First-principles data

K₂LiGaF₆ (No. 225), Zn-for-Ga substitution, substituted fraction x = 1/4
functional: HSE06
remark: doubtful: the run may have ended in a false, metastable or unconverged electronic or spin state
computed widest gap near the Fermi level: 7.358 eV
computed gap between filled and empty levels: 1.014 eV

Sr₂Sc₂O₅ (No. 12), neutral O monovacancy (3-fold site), 36-atom simulation cell
functional: PBE0
computed widest gap near the Fermi level: 2.968 eV
computed gap between filled and empty levels: 2.791 eV

ramsdellite-type titania, Ca-for-Ti substitution, 25% Ca substitution
functional: PBEsol
computed widest gap near the Fermi level: 1.609 eV
computed gap between filled and empty levels: 0.546 eV
observed: undoped TiO2 (phase not stated): band gap 3.0 eV (298 K)

Rb₂NaMnO₄ (No. 11)
functional: HSE06
computed widest gap near the Fermi level: 3.685 eV
computed gap between filled and empty levels: 3.685 eV
largest spin moment on one atom: 1.634 μB

KCrO₂ (potassium chromite) (No. 194), neutral O monovacancy, 32-atom simulation cell
functional: vdW-DF-cx
remark: not the ground state
computed widest gap near the Fermi level: 0.769 eV
computed gap between filled and empty levels: 0.769 eV

PtN₂O₂ (No. 166), Au-for-Pt substitution, substituted fraction x = 1/7
functional: DD-RSH-CAM
remark: doubtful
computed widest gap near the Fermi level: 2.208 eV

HfTi₃Si₂C₆ (No. 156)
functional: GW (G0W0 from r²SCAN)
computed widest gap near the Fermi level: 1.226 eV
computed gap between filled and empty levels: 1.226 eV

SiO₂ (silicon dioxide) (No. 4)
functional: r²SCAN
computed widest gap near the Fermi level: 6.282 eV
computed gap between filled and empty levels: 6.282 eV
observed: SiO2 (amorphous, fused silica): band gap 9.0 eV (298 K)

Li₂HfTeO₆ (No. 146)
functional: B1WC
computed widest gap near the Fermi level: 4.936 eV
computed gap between filled and empty levels: 4.936 eV
observed: band gap 3.98 eV (powder)

MoZnInF6 (P312)
functional: HSE06
computed widest gap near the Fermi level: 3.756 eV
computed gap between filled and empty levels: 3.756 eV
largest spin moment on one atom: 2.002 μB

Pb₇SnS₆Se₂ (No. 2), neutral interstitial O atom, 32-atom simulation cell
functional: HISS
computed widest gap near the Fermi level: 0.862 eV
computed gap between filled and empty levels: 0.862 eV

Rb2PoCl6 (I4/m)
functional: SCAN
computed widest gap near the Fermi level: 3.484 eV
computed gap between filled and empty levels: 3.484 eV

K₃YCl₆ (No. 148)
functional: LDA
computed widest gap near the Fermi level: 5.026 eV
computed gap between filled and empty levels: 5.026 eV

Na₂Ba₂UO₂S₄ (No. 2), neutral Ba monovacancy, 44-atom simulation cell
functional: EV93
computed widest gap near the Fermi level: 1.256 eV
computed gap between filled and empty levels: 1.256 eV

RbEuS2O8 (C2/c), Br substituting for O (site 2 of 4), 1 in 32
functional: HSE06
remark: doubtful
computed widest gap near the Fermi level: 2.838 eV

W₄MoS₁₀ (No. 160), I-for-S substitution (site 5 of 10), substituted fraction x = 1/30
functional: r²SCAN+D3(BJ)
computed widest gap near the Fermi level: 0.408 eV
computed gap between filled and empty levels: 0.000 eV

Cd₅ZnTe₆ (No. 146), As-for-Te substitution (site 4 of 4), substituted fraction x = 1/12
functional: r²SCAN
computed widest gap near the Fermi level: 1.134 eV
computed gap between filled and empty levels: 0.000 eV

Sr₅Cu₂O₈ (No. 139), Ba-for-Sr substitution (site 2 of 2), substituted fraction x = 1/15
functional: HSE06
computed widest gap near the Fermi level: 2.088 eV
computed gap between filled and empty levels: 2.088 eV

Mg₂ZnO₃ (No. 139), P-for-O substitution (next to 2 Mg and 4 Zn), substituted fraction x = 1/15
functional: r²SCAN
remark: doubtful: the moment doesn't fit the electron count, so bands are partly filled on this k-mesh
computed widest gap near the Fermi level: 2.470 eV
computed gap between filled and empty levels: 0.000 eV

NaAg2SbBr6 (R3), neutral Ag vacancy (site 1 of 2), 30-atom cell
functional: HSE06
computed widest gap near the Fermi level: 2.964 eV
computed gap between filled and empty levels: 0.000 eV

orthorhombic silicon disulfide, vanadium-for-Si substitution, substituted fraction x = 1/12
functional: HSE06+D3(BJ)
computed widest gap near the Fermi level: 2.349 eV
computed gap between filled and empty levels: 2.349 eV
net spin moment of the cell: 1 μB
largest spin moment on one atom: 1.014 μB

monoclinic LaTaO4 (P21/c), C substituting for O (site 3 of 4), 6.25% C
functional: HSE06
computed widest gap near the Fermi level: 2.252 eV
computed gap between filled and empty levels: 2.252 eV
net spin moment of the cell: 2 μB

ScZn₃GaO₆ (No. 160), neutral Ga-on-Zn antisite defect (site 3 of 3), 33-atom simulation cell
functional: HSE06
remark: doubtful: the k-mesh, or the interpolation on it, may be too coarse
computed widest gap near the Fermi level: 2.598 eV

B4PAsSb2 (I-42m), Bi substituting for Sb, 1 in 8
functional: HSE06
computed widest gap near the Fermi level: 1.264 eV
computed gap between filled and empty levels: 1.264 eV

RbKZnGe (Amm2)
functional: HSE06
computed widest gap near the Fermi level: 0.814 eV
computed gap between filled and empty levels: 0.814 eV

Sc₂In₃GaN₆ (No. 8), O-for-N substitution (site 6 of 6), substituted fraction x = 1/24
functional: HSE06
computed widest gap near the Fermi level: 1.998 eV
computed gap between filled and empty levels: 0.000 eV

MgCdZn₈Te₁₀ (No. 1), neutral Te monovacancy (site 7 of 10), 40-atom simulation cell
functional: HSE06
computed widest gap near the Fermi level: 2.063 eV
computed gap between filled and empty levels: 2.063 eV

RhF₃ (rhodium trifluoride) (No. 227)
functional: r²SCAN+D3(BJ)
computed widest gap near the Fermi level: 1.414 eV
computed gap between filled and empty levels: 1.414 eV

La3TaO7 (P-1), N substituting for O (site 6 of 7), 1 in 28
functional: r²SCAN0
computed widest gap near the Fermi level: 3.924 eV
computed gap between filled and empty levels: 3.924 eV
net spin moment of the cell: 1 μB
largest spin moment on one atom: 0.757 μB
observed: undoped La3TaO7 (orthorhombic weberite, Cmcm): band gap 4.6 eV

tetragonal silver thiogallate, Zn-for-Ag substitution, 12.5% Zn substitution
functional: HSE06
computed widest gap near the Fermi level: 1.969 eV
computed gap between filled and empty levels: 0.000 eV
observed: undoped AgGaS2 (chalcopyrite, I-42d): band gap 2.73 eV (300 K)

CsPbF₃ (cesium lead trifluoride) (No. 161)
functional: DD-RSH-CAM
computed widest gap near the Fermi level: 6.340 eV
computed gap between filled and empty levels: 6.340 eV

Ba₄Nb₂O₉ (No. 176), Sr-for-Ba substitution (site 3 of 3), substituted fraction x = 1/8
functional: HSE06
computed widest gap near the Fermi level: 5.238 eV
computed gap between filled and empty levels: 5.238 eV